Calculated properties

Formula & Symmetry & Case & lab value & Method & Remark & Result \\
\hline
Co$_{3}$As$_{2}$O$_{6}$ & #217 & - & - & r2SCAN+U & - & volume per atom 15.2 A^3/atom \\
YOs$_{2}$C$_{2}$ & #164 & - & - & r2SCAN & - & shear modulus of elasticity 90.6 GPa; Young's modulus 241 GPa \\
FeRe$_{2}$O$_{6}$ & #136 & - & - & r2SCAN & - & net magnetization 0.00 μ_B/atom \\
NaMgSb & #129 & - & - & HSE06 & - & calculated smallest valence-to-conduction band separation at the same k-point 1.69 eV \\
Sc$_{7}$Ni$_{6}$Sb$_{7}$ & #119 & - & - & PBE & - & net magnetization 0.00 μ_B/atom \\
LaNiSiH & #109 & - & - & PBE & - & calculated electronic band gap 0.00 eV \\
CeNiBN & P4/nmm & - & - & r2SCAN & - & enthalpy of formation -1.11 eV/atom \\
Bi$_{7}$Se$_{9}$Br$_{3}$ & #143 & - & - & HSE06 & - & calculated smallest valence-to-conduction band separation at the same k-point 1.72 eV \\
NiMnS$_{2}$ & #122 & - & - & r2SCAN & - & volume per atom 18.5 A^3/atom \\
La$_{5}$Pb$_{3}$ & #193 & without spin polarization & La5Pb3 (P63/mcm): formation enthalpy = -577 kJ/mol (300 K, direct isoperibol calorimetry) & PBE & - & enthalpy of formation -0.56 eV/atom \\
Ca$_{2}$Ni$_{3}$Os$_{3}$B$_{4}$ & #44 & - & - & PBE & - & net magnetization 0.00 μ_B/atom \\
AgFe$_{2}$O$_{4}$ & #2 & - & - & r2SCAN & - & enthalpy of formation -1.16 eV/atom \\
LiBO & Pnma & - & - & PBE & - & enthalpy of formation -1.29 eV/atom \\
LiBaBr$_{3}$ & #62 & - & - & HSEsol & - & calculated smallest valence-to-conduction band separation at the same k-point 4.71 eV; density 4.63 g/cm^3; E$_{compound}$ − E$_{competing}$ phases 26 meV atom⁻¹ \\
La$_{3}$HgN & #74 & - & - & r2SCAN & - & net magnetization 0.00 μ_B/atom \\
Pr2MgO4 & Pbam & - & - & HSE06 & 4f levels left out & calculated smallest valence-to-conduction band separation at the same k-point 3.71 eV \\
LiBF$_{4}$ (lithium fluoroborate) & #82 & - & - & TASK & - & TASK-calculated energy separation between the lowest direct gap and the fundamental gap 0.00 eV \\
HoLuS$_{3}$ & #155 & - & - & HSE06 & 4f levels left out & calculated smallest valence-to-conduction band separation at the same k-point 3.67 eV \\
CaMnO$_{3}$ (calcium manganate) & #167 & - & CaMnO3 (Pnma): optical gap = 1.55 eV (at room temperature, from the onset of optical conductivity) & r2SCAN & - & calculated smallest valence-to-conduction band separation at the same k-point 1.47 eV \\
K$_{2}$Pb(SO$_{4}$)$_{2}$ (potassium lead sulfate) & #166 & - & - & PBE & - & enthalpy of formation -1.68 eV/atom \\
NaFe$_{2}$F$_{6}$ & #1 & - & - & r2SCAN+U & - & largest local moment 4.01 μB; volume magnetization μ$_{0M}$ 0.52 T; energy by which FM order is favored over the best competing order -22 meV per magnetic atom \\
Li2PrPb6 & F-43m & - & - & r2SCAN & 4f levels left out & calculated electronic band gap 0.00 eV \\
lautite (CuAsS) & - & - & CuAsS (lautite, Pna21): density = 4.9 g/cm³ (measured) & r2SCAN & - & density 4.90 g/cm^3; E$_{compound}$ − E$_{competing}$ phases -24 meV atom⁻¹; E$_{coh}$ per atom 3.48 eV/atom \\
TiTc$_{2}$Si & #225 & - & - & r2SCAN & - & calculated electronic band gap 0.00 eV \\